Simulation summary

Calculations on tetragonal CsPb2Br5 in I4/mcm, #140 with B3LYP yield an isotropic shear modulus of 4.84 GPa, an aggregate Young's modulus of 12.2 GPa, an orientation-averaged Poisson's ratio of 0.262, a C11 of 16.4 GPa, a C12 of 11.6 GPa and a C13 of 3.7 GPa.
With BEEF-vdW, we obtain for Ta4AlC3 in P63/mmc, #194 an isotropic shear modulus of 149 GPa, an aggregate Young's modulus of 371 GPa, an orientation-averaged Poisson's ratio of 0.242, a C11 of 458 GPa, a C12 of 134 GPa and a C13 of 139 GPa. In experiments on it, the shear modulus is 132 GPa, the Young's modulus is 324 GPa (β, 413 MAX phase) and the Poisson's ratio is 0.23 (β).
Calculations on MnAl2O4 spinel in Fd-3m with r2SCAN+D4 yield an isotropic shear modulus of 82.8 GPa, an aggregate Young's modulus of 219 GPa, an orientation-averaged Poisson's ratio of 0.321, a C11 of 281 GPa, a C12 of 165 GPa and a C13 of 165 GPa. As measured, it has a shear modulus of 88.7 GPa (single crystal, Brillouin scattering), a C11 of 271.3 GPa (single crystal, Brillouin scattering) and a C12 of 164.8 GPa (single crystal, Brillouin scattering).
With r2SCAN0, we obtain for blue gold (AuIn2) an isotropic shear modulus of 26.1 GPa, an aggregate Young's modulus of 70.2 GPa, an orientation-averaged Poisson's ratio of 0.342, a C11 of 101 GPa, a C12 of 60.3 GPa and a C13 of 60.3 GPa.
With PBE0, we obtain for alpha-BeH2 in Ibam an isotropic shear modulus of 25.8 GPa, an aggregate Young's modulus of 57.6 GPa, an orientation-averaged Poisson's ratio of 0.117, a C11 of 46.3 GPa, a C12 of 0.3 GPa and a C13 of 1.9 GPa.
Calculations on spinel NiCr2O4 in Fd-3m, #227 with MS2 yield an isotropic shear modulus of 63.7 GPa, an aggregate Young's modulus of 172 GPa and an orientation-averaged Poisson's ratio of 0.346.
Calculations on orthorhombic InVO4 with SCAN yield an isotropic shear modulus of 45.3 GPa, an aggregate Young's modulus of 116 GPa, an orientation-averaged Poisson's ratio of 0.282, a C11 of 218 GPa, a C12 of 72.2 GPa and a C13 of 78.9 GPa.
With RPBE, we obtain for omega-WB2 an isotropic shear modulus of 217 GPa, an aggregate Young's modulus of 528 GPa, an orientation-averaged Poisson's ratio of 0.218, a C11 of 575 GPa, a C12 of 143 GPa and a C13 of 182 GPa.
With B3LYP, we obtain for hexagonal HfB2 an isotropic shear modulus of 240 GPa, an aggregate Young's modulus of 544 GPa, an orientation-averaged Poisson's ratio of 0.134, a C11 of 600 GPa, a C12 of 68.6 GPa and a C13 of 115 GPa. In experiments on HfB2 (P6/mmm), the shear modulus is 228 GPa, the Young's modulus is 520 GPa (approximate value) and the Poisson's ratio is 0.12 (AlB2 type).
With SCAN, we obtain for monticellite (CaMgSiO4) in Pnma an isotropic shear modulus of 60.8 GPa, an aggregate Young's modulus of 154 GPa, an orientation-averaged Poisson's ratio of 0.271, a C11 of 158 GPa, a C12 of 80.3 GPa and a C13 of 63.5 GPa. Experimentally, it has a shear modulus of 55.2 GPa (monticellite (olivine), single crystal, 298 K, isotropic average).
With vdW-DF2, we obtain for rhombohedral Sb2Te3 an isotropic shear modulus of 12.5 GPa, an aggregate Young's modulus of 31.2 GPa, an orientation-averaged Poisson's ratio of 0.248, a C11 of 53.9 GPa, a C12 of 13.8 GPa and a C13 of 12.2 GPa. When it is measured, the shear modulus is 18 GPa (polycrystal, 300 K, resonant ultrasound) and the Young's modulus is 45 GPa (polycrystal, 300 K, resonant ultrasound).
With revPBE, we obtain for B1 NbC an isotropic shear modulus of 200 GPa, an aggregate Young's modulus of 490 GPa, an orientation-averaged Poisson's ratio of 0.222, a C11 of 642 GPa, a C12 of 120 GPa and a C13 of 120 GPa. Measurements on it find a shear modulus of 188 GPa (B1, 300 K), a Young's modulus of 580 GPa, a Poisson's ratio of 0.22 (experiment of Brown et al. 1966), a C11 of 620 GPa (rock salt, single crystal) and a C12 of 200 GPa (rock salt, single crystal).